crystal & space group & measured & method & remark & enthalpy of formation [eV atom⁻¹] \\
\hline
Ni4CrGeO8 & F-43m & - & PBE+U & - & -1.6 \\
orthorhombic PtSi & - & formation enthalpy = -120 kJ/mol (298.15 K) & DFT-PBEsol & - & -0.7 \\
CoNi3W8 & Pm-3m & - & LAK & doubtful: it includes the strain energy of another functional's geometry & 0.9 \\
B$_3$SbN$_2$As$_2$ & P3m1 & - & PET-OMAD-S (machine-learned potential) & - & 0.2 \\
Li$_2$NbBiO$_6$ & R-3 & - & SevenNet-0 (machine-learned potential) & - & -1.8 \\
LaFe$_3$Ni$_2$Ga & P6$_3$/mmc & - & DFT-PBE & - & -0.2 \\
TaNiSi2 & P4/mmm & - & DFT-PBEsol & - & -0.3 \\
YNi$_2$P$_2$ & I4/mmm & - & DFT-PBEsol & - & -1.1 \\